DFT results

Formula  Symmetry  System  experimental value  Functional  Remark  Theoretical band gap [eV]
MoRu6Al5  Immm  (001) surface, 19.0 Å film  -  HSE06 hybrid DFT  -  0.00
Pt2Ag  P-3m1  (11-20) slab, 12.4 Å film  -  HSE06 hybrid DFT  -  0.00
Pb2SnSTe2  P3m1  -  -  r2SCAN meta-GGA  -  0.67
YAuSi  P-6m2  -  -  r2SCAN meta-GGA  -  0.00
KSnFBr2  P2_1/m  2D sheet, 2 layers  -  HSE06+D3  -  3.79
K2Al2SeS3  P1  -  -  MN12-SX  -  3.79
Mg2CdHgSe4  I-4  -  -  r2SCAN meta-GGA  -  1.61
Sc6Ru5Ge  Immm  (001) surface, 6.7 Å film  -  HSE06 hybrid DFT  -  0.00
Zr3Au  P4/mmm  (110) surface, 4.5 Å film  bulk Zr3Au (Pm-3n): band gap = 0 eV (a metal, no gap)  HSE06 hybrid DFT  -  0.00
CsLaTe2  R3m  (11-20) slab, 11.7 Å film  -  HISS  -  2.36
Au8Zn2Sn  C2/m  (100) slab, 14.1 Å film  -  vdW-DF-cx  -  0.00
Mg4Ge2SnSiN8  C2  -  -  N12-SX  -  3.94
Sc3Au2CuZn3  P-62m  (10-10) slab, 12.2 Å film  -  HSE06 hybrid DFT  -  0.00
Nb2WSe2S4  Cm  -  -  HSE06+D3(BJ)  -  0.00
AgHg2InSeS3  Cm  -  -  DFT (PBEsol)  -  0.00
Ba2Pt2In  C2/c  -  -  DFT (PBEsol)  -  0.00
Cu3Ge  Pm-3m  (311) slab, 5.5 Å film  -  DFT-LDA  -  0.00
NbW3Co8  P-4m2  -  -  HSE06 hybrid DFT  -  0.00
Zr3Ti3SiAs2  P-62m  (10-10) slab, 12.0 Å film  -  HSE06 hybrid DFT  -  0.00
Nb8Rh  I4/mmm  (110) slab, 6.8 Å film  -  PBEsol+DMFT  -  0.00
CsRbBr2F12  R-3m  -  -  r2SCANh  -  5.17
La2Pd2In  P4/mbm  (100) surface, 11.7 Å film  -  MVS  -  0.00
HfS  I4_1md  (100) slab, 11.8 Å film  -  DFT-LDA  doubtful: the gap is so narrow that the bands may be crossed or inverted  0.09
AuAg4Sn  -  (010)-cut slab, about 9 Å thick (on the ordered crystal's own axes), with Ga for the outermost Sn  -  HSEsol  -  0.00
Cd4MgZnS6  P1  -  -  HSE06 hybrid DFT  -  2.60
Ca2ZnNAs  P2_1/m  -  -  PBEsol+D3  -  0.75
Zn2Sn2PBiSb2  C2  -  -  HSE06 hybrid DFT  doubtful  0.25
cristobalite-type GeO2  P4_12_12  -  GeO2 (rutile, P42/mnm): band gap = 4.6 eV (single crystal, spectroscopic ellipsometry)  HSE06 hybrid DFT  -  5.55
Li8TeSe3O16  P2  -  -  evGW0@PBEsol  -  4.87
Au5CuBi4  I4  (110) surface, 6.1 Å film  -  HSE06 hybrid DFT  -  0.00
ScAu4  I4/m  (001) slab, 4.0 Å film  -  r2SCAN+SOC  -  0.00
TaAu5  C2/m  (100) slab, 11.9 Å film  -  vdW-DF3-opt1  -  0.00